At the PET-OMat-S (machine-learned potential) level, TaCr8 in I4/mmm shows a bulk modulus B_0 of 212 GPa.
According to PBEsol+DMFT, CoAl2SeO8 in Cmmm (on the lattice of CoAl2TeO8) has a maximum long-time d-shell magnetic moment in the paramagnetic phase of 0.997 Bohr magnetons and a largest instantaneous d-shell moment m_inst of 1.547 Bohr magnetons.
According to DFT-HSE06, CdSnS in P3m1 has a DOS within ~0.2 eV of E_F of 0.269 states/eV per atom and a mean magnitude of the group velocity on the Fermi surface of 8.204 10⁵ m/s.
According to WC, NaMnO2 (sodium manganese dioxide) in P2/c, No. 13 has a largest local magnetic moment (spin contribution) of 3.237 Bohr magnetons. As measured, NaMnO2 (C2/m) has an ordered moment of 2.92 μB (for Mn).
According to r2SCAN+rVV10, Li2ReBr6 in P-31m, No. 162 (remark: not the ground state) has a heat of formation of -1.2 eV atom⁻¹.
According to optB88-vdW, Sr2Al2Te5 in P-3m1, No. 164 has a calculated band gap of 0.2 eV.
At the HSEsol+SOC level, Ba2Si3O8 (dibarium trisilicate) in P21, No. 4 ((001) plane strained biaxially by +1.5%, remaining dimensions unchanged) shows a calculated direct band gap of 6.070 eV.
At the DFT-HSE06 level, TaMo15 in Pm-3m, No. 221 (+0.5% biaxial strain parallel to (001)) shows an atomic volume of 16 Å^3/atom.
According to DFT-r2SCAN, TaNbMo12 in R-3 (+0.75% biaxial strain in the (0001) plane) has a DOS within ~0.4 eV of E_F of 0.519 states/eV per atom, an energy relative to the unstrained structure of 2.252 meV/atom and a mean in-plane stress σ_∥ (positive = tensile) of 2.905 GPa.
At the DFT-HSE06 level, HfTiZr4In4 in P4/m, No. 83 shows a heat of formation of -0.2 eV atom⁻¹.
At the DFT-PBEsol level, KCoO2 in P63/mmc, No. 194 (remark: doubtful) shows a low-frequency dielectric constant of 11.
At the LMBJ level, Cd4SSeTe2 in P-4m2, No. 115 shows a directional harmonic mean hole mass ⟨1/m_h*⟩⁻¹ of 0.369 m_0.